DFT results

Crystal & Space group & Theory & Calculated band-gap energy [eV] & experimental value \\
\hline
monoclinic GeAs (germanium monoarsenide) & C2/m, No. 12 & HSE06 & 1.63 & band gap = 0.8 eV (monoclinic layered, single crystal, 77 K, scanning tunnelling spectroscopy) \\
rhombohedral NaInTe2 & R-3m, No. 166 & HSE06 with spin-orbit coupling & 0.35 & - \\
BaCd3S4 & P2/c & r²SCAN & 2.34 & - \\
KNa7GdGa5Ge6O24(BH4)2 & P1 & HSE06 & 5.41 & - \\
Heusler ScPd2Al & Fm-3m, No. 225 & r²SCAN & 0.00 & - \\
monoclinic BaIn4O7 & C2/c, No. 15 & HSE06 & 3.06 & - \\
triclinic Al3TaO7 & P-1, No. 2 & HSE06 & 5.20 & - \\
orthorhombic LiSr4BiTe3 & Pnma, No. 62 & HSE06 & 1.85 & - \\